Cu2AlGaO4 [R-3m]
functional: HSE
volume: 10.5 Å³ per atom

C₂MgN₂Se₂ [P2₁/c, no. 14]
functional: r²SCAN+D3(BJ)
volume: 19.3 Å³ per atom

InGaSbAs [Pm, no. 6]
functional: r²SCAN
volume: 28.7 Å³ per atom

Ti₆CSb [R-3, no. 148]
functional: HSE
volume: 16.0 Å³ per atom

NiVGe [I4/mmm, no. 139]
functional: r²SCAN
volume: 13.2 Å³ per atom

Mn₂Ti₃AlS₈ [R-3m, no. 166]
functional: HSE
volume: 19.6 Å³ per atom

Ag₃AuIn₈ [P422, no. 89]
functional: PET-MAD-S 1.6 (machine-learned potential)
volume: 22.5 Å³ per atom

LiCdSeH [R-3m, no. 166]
functional: PET-OMat-S (machine-learned potential)
volume: 19.4 Å³ per atom

Cu₄Ge₂TeSSe₄ [Cm, no. 8], biaxial ε∥ = -1%, (010) plane
functional: HSE
volume: 21.9 Å³ per atom

Ba₃Zn₂Pb₂Si₂ [Cm, no. 8]
functional: GGA-PBEsol
volume: 29.3 Å³ per atom

manganic oxide [R-3, no. 148]
functional: GGA-PBEsol
volume: 9.7 Å³ per atom
measured: volume = 9.87 Å³/atom (diffraction)

Zr₂MoGe₂ [P4/mbm, no. 127]
functional: MACE-MPA-0 (machine-learned potential)
volume: 18.0 Å³ per atom

Mg3Ag2P2S [P4/mmm], at 8 GPa
functional: GGA-PBEsol
volume: 16.2 Å³ per atom

Ga4BP5 [I-4m2]
functional: r²SCAN
volume: 18.4 Å³ per atom

EuNiGa₆ [P4/mmm, no. 123]
functional: optPBE-vdW
volume: 18.7 Å³ per atom

Ni5Co2Sn [I4/mmm], at 2.5 GPa
functional: r²SCAN
volume: 11.5 Å³ per atom